Simulation summary

| Crystal | Symmetry | System | Method | Result | measured |
|---|---|---|---|---|---|
| AlBN$_2$ | #26 | - | r2SCAN | calculated band gap 4.77 eV | - |
| double perovskite Ba$_2$NiMoO$_6$ | - | - | LAK | mean atomic volume 13.5 Å³ per atom | volume 13.03 Å³/atom (diffraction) |
| CsPbBrCl$_2$ perovskite | #123 | (100) in-plane biaxial strain of -3% | PBEsol | mean atomic volume 35.1 Å³ per atom | - |
| ordered PtTe$_{0.5}$Se$_{1.5}$ | #10 | (001) in-plane biaxial strain of +1% | r2SCAN+D3(BJ) | a 6.669 Å; lattice parameter b 3.853 Å; length of lattice vector c 10.18 Å; density 9.583 g/cm3; nearest-neighbor distance averaged over all atoms 2.553 Å; shortest Pt nearest-neighbour distance 2.515 Å | - |
| In2AlPAs2 | Imm2 | - | TASK | hole effective mass (harmonic mean over directions) 0.235 m₀ | - |
| NbTi$_3$O$_8$ | #12 | (001) in-plane biaxial strain of -2.4% | PBE | mean atomic volume 10.8 Å³ per atom | - |
| TiWO$_5$ | #31 | - | r2SCAN+D3(BJ) | calculated minimum vertical band gap 2.192 eV | - |
| FeCo$_2$Ni | #12 | under uniaxial strain of +3% in the [010] direction | r2SCAN+rVV10 | net spin moment 1.79 Bohr magnetons per atom | - |